First-principles data

Compound & Space group & System & Method & Remark & Result & observed \\
\hline
Au3VS3Se & R3m & - & vdW-DF3-opt1 & - & effective mass of electrons 0.49 m0 & - \\
CdSiF6 & Fm-3m & at 16 GPa & r²SCAN & doubtful: two programs disagree under PBEsol; without LO-TO splitting & maximum zone-center phonon frequency (no LO-TO splitting) 852 1/cm & - \\
tetragonal PdPtAgAl & I4/mmm & - & HSE & - & lowest zone-center optical phonon frequency (negative if imaginary) 84.29 1/cm & - \\
GaB3As2BiSb & Cm & - & GGA-PBEsol & - & lowest zone-center optical phonon frequency (negative if imaginary) 42.73 1/cm & - \\
trigonal Ta6CN5 & P-31m & - & GGA-PBEsol & - & formation energy per atom -1.16 eV atom⁻¹ & - \\
monoclinic Be2F3I & Cm & - & rVV10 & doubtful & hole effective mass mh* harmonically averaged over directions 1.859 m0 & - \\
tetragonal MgCd2S2Se & I-4m2 & +2.4% biaxial strain in the (001) plane & PET-MAD-S 1.6 (machine-learned potential) & - & atomic volume 25.7 Å³ per atom & - \\
MgZnSi & P-62m & - & GGA-PBEsol & - & lowest zone-center optical phonon frequency (negative if imaginary) 101.2 1/cm; basal-plane ρe-ph at 300 K 17.47 uOhm cm; phonon-induced electrical resistivity in the c direction at 300 K 8.578 uOhm cm; electron-phonon coupling parameter 0.467; electronic mean free path ℓ at 300 K 10.07 nm & - \\
monoclinic Sb4O2S2TeSe & Cm & - & LDA & - & theoretical minimum vertical band gap 0.609 eV & - \\
hexagonal AuCu5 & P-62m & - & HISS & - & DOS within ~0.2 eV of EF 0.232 states/eV per atom & - \\
orthorhombic Ru5Pb3 & Cmmm & - & r²SCAN & - & lowest zone-center optical phonon frequency (negative if imaginary) 65.95 1/cm & - \\
rhombohedral Y4CuZn2Al & R-3m & - & r²SCAN & - & atomic volume 22.4 Å³ per atom & - \\
cubic Rb2Pt & Fm-3m & - & GGA-PBEsol & doubtful & hole effective mass mh* harmonically averaged over directions 5.139 m0 & - \\
hexagonal ZrS2 & P63mc & +2% uniaxial strain along [11-20] & rVV10 & without LO-TO splitting & maximum zone-center phonon frequency (no LO-TO splitting) 326 1/cm & unstrained ZrS2 (1T trigonal (phase I), P-3m1): highest zone-centre phonon 332.7 cm⁻¹ (powder, Raman scattering) \\
tetragonal Au3AgBi2 & I4/mmm & - & r²SCAN & - & DOS within ~0.2 eV of EF 0.411 states/eV per atom & - \\
tetragonal ordered Sr0.8Ba0.2O & I4/mmm & - & r2SCAN+D4 & - & theoretical band gap Eg 2.65 eV & - \\